Simulation summary

AgCuBi (space group I4/mmm), +2.4% uniaxial strain along [100] / LDA / atomic volume 19 Å³ per atom
Zr2SiC (space group P63/mmc) / r²SCAN / atomic volume 16 Å³ per atom
MgPb2ZnTe4 (space group R3m) / OFR2 (remark: doubtful: it includes the strain energy of another functional's geometry) / heat of formation -0.4 eV per atom
Al3AuTi4 (space group P4/mmm), keeping the Ti4AuIn3 lattice / r2SCAN+SOC / density of electronic states g(E) within roughly 0.2 eV on either side of the Fermi level 0.953 states/eV per atom
Ti4W5 (space group P-3m1) / EAM (force field) / atomic volume 17 Å³ per atom
Al3NiPdPtZr3 (space group P-62m) / MACE-MPA-0 (machine-learned potential) / atomic volume 17 Å³ per atom
antiperovskite Ca3OSn (space group Pm-3m) / HSE06 / heat of formation -1.7 eV per atom
GaAlPAs (space group Pmm2), at 1.5 GPa / PBEsol / softest optical mode frequency at q = 0 (negative if unstable) 90.50 cm⁻¹ / average electronic part of the relative permittivity 10.26 / polarization-averaged long-wavelength refractive index 3.203
C2InKO6 (space group R-3) / mBEEF (remark: doubtful: it includes the strain energy of another functional's geometry) / heat of formation -1.8 eV per atom
Ag2Cu7 (space group P-31m) / r2SCAN+rVV10 / density of electronic states g(E) within roughly 0.2 eV on either side of the Fermi level 0.272 states/eV per atom
BAl4P4As (space group I-4) / TASK / hole effective mass (harmonic mean over directions) 0.343 m0
ordered CdHf0.5Ti0.5O3 (space group R3), uniaxially strained by +1.5% along [0001] / N12 / E_strained − E_unstrained 1.132 meV per atom / tension-positive uniaxial stress 2.274 GPa
BaFGaSi (space group P4/nmm) / LDA / density of electronic states g(E) within roughly 0.2 eV on either side of the Fermi level 0.146 states/eV per atom
khatyrkite (Al2Cu), under biaxial strain of -2.4% in the (100) plane / SevenNet-0 (machine-learned potential) / atomic volume 15 Å³ per atom [expt.: unstrained Al2Cu (I4/mcm): volume 14.96 Å³/atom (diffraction)]
As2CrMn (space group Pmn2_1), under biaxial strain of -0.5% in the (100) plane / HSEsol (remark: doubtful: it relaxed to a cell whose proportions differ from the given one's by over 8%) / net spin moment 1.7 μ_B/atom
ordered In0.5Ga0.5Bi (space group I-42d), under biaxial strain of +3.6% in the (001) plane / r²SCAN / density of electronic states g(E) within roughly 0.2 eV on either side of the Fermi level 0.067 states/eV per atom / E_strained − E_unstrained 13.98 meV per atom / average of the two in-plane principal stresses (tension taken as positive) 1.711 GPa
Br2FLa (space group P6_3/mmc), keeping the LaFI2 lattice / HSE06+D3 / computed smallest direct gap 5.433 eV
beta-cristobalite O2Si (space group I-42d), shear strain of +4.5% between the [100] and [001] directions / PBEsol / E_strained − E_unstrained 2.248 meV per atom / shear component of the stress tensor 1.118 GPa
ordered TaReS2.5Te1.5 (space group P3m1) / r2SCAN+D3(BJ) / atomic volume 21 Å³ per atom
Pb2GeO4 (space group I4/mmm) / MACE-MPA-0 (machine-learned potential) / heat of formation -1.4 eV per atom
Sb4Sr (space group P2_1/c) / HSE03 / computed smallest direct gap 0.868 eV
CGaRu3 (space group Pm-3m) / SOGGA / VRH Poisson's ratio 0.287 / speed of sound (longitudinal, polycrystalline) 6.803 km s⁻¹ / transverse sound velocity v_t of the polycrystalline aggregate 3.716 km s⁻¹ / elastic Debye temperature θ_D 531.9 K
ordered Ga0.5Al0.5P (space group P3m1), under biaxial strain of -2% in the (0001) plane / LDA / hole effective mass (harmonic mean over directions) 0.323 m0 / E_strained − E_unstrained 10.72 meV per atom / average of the two in-plane principal stresses (tension taken as positive) -4.315 GPa
Hg2Zn3Se4Te (space group R3m), at 6 GPa / HSE06 / cell length a 4.091 Å / c-axis length 50.66 Å / volumetric mass density 7.062 g cm⁻³ / nearest-neighbor distance averaged over all atoms 2.476 Å / distance from mercury to the closest atom in its first coordination shell 2.567 Å / distance from mercury to the furthest atom in its first coordination sphere 2.581 Å